Computed values

RhCo (P-3m1), -1% uniaxial strain along [11-20]; DFT-PBE; computed Eg 0.00 eV
YLuO3 (P3m1), +1.5% biaxial strain in the (0001) plane; HSE06@PBE; computed Eg 5.73 eV
Ca4PBiO (I4mm); HSE06@PBE; computed Eg 1.94 eV
TaTi2VO8 (tantalum titanium vanadium oxide) (Pmmm); DFT-PBEsol; computed Eg 0.00 eV
In5YN6 (indium yttrium nitride) (P31m); DFT-HSE06; computed Eg 1.43 eV
InBAsSb (Pmm2), at 3 GPa; LAK; computed Eg 0.00 eV
CdSnO2 (I4mm); DFT-HSE06; computed Eg 1.56 eV
GeSSe, sheet, strained +3% along both in-plane axes; LAK; computed Eg 0.91 eV
K4PbCTe (R3m); PBE+D3(BJ); computed Eg 0.90 eV
Na2SrCdSb2 (Pmc21); HSE06+D3(BJ); computed Eg 0.89 eV
ordered TiSi0.75Ge0.25 (P2/m); WC; computed Eg 0.00 eV
Tl4C2Ge (R3m); r²SCAN+rVV10; computed Eg 0.00 eV
HfTi3AlN3 (hafnium titanium aluminum nitride) (P-3m1), uniaxially strained by +1% along [0001]; DFT-HSE06; computed Eg 0.00 eV
ordered Hf0.5Ti0.5O2 (C2/m), +3% equibiaxial strain in (001); B3LYP+D3(BJ)-ATM; computed Eg 5.12 eV; vs lab value: Hf0.5Ti0.5O2 (orthorhombic, Pbcn): optical gap 3.42 eV (nanostructure, nanocrystalline sputtered film, allowed indirect transition, optical transmission)
rutile HfO2; DFT-PBEsol; computed Eg 3.96 eV; vs lab value: HfO2 (monoclinic, P21/c): band gap 5.54 eV (single crystal, optical measurement quoted from earlier work)
InGaAl4N6 (indium gallium aluminum nitride) (P3m1), under an applied pressure of 10 GPa; PBE0@PBE; computed Eg 3.42 eV
MoSSe, sheet, strained -1% along both in-plane axes; DFT (LDA); computed Eg 1.67 eV
SnSSe (P3m1); GW (G0W0@PBE); computed Eg 1.09 eV; vs lab value: SnSSe (alloy, P-3m1): band gap 1.59 eV (nanostructure, diffuse reflectance)
ZnSnO2 (P4mm); GW (G0W0@PBE); computed Eg 2.17 eV
Co2PBr (P-6m2); rev-vdW-DF2; computed Eg 0.00 eV
La2YAlO6 (P-6m2); PBEsol0; computed Eg 5.60 eV
ordered AlSe0.75S0.25 (P3m1), -3% equibiaxial strain in (0001); GW (G0W0@PBE); computed Eg 2.28 eV
NbWSe4 (niobium tungsten selenide) (P-6m2), uniaxially strained by -3% along [1-100]; GFN1-xTB (tight binding); computed Eg 0.00 eV
intermetallic CoAg3 (Pmm2); PW91; computed Eg 0.00 eV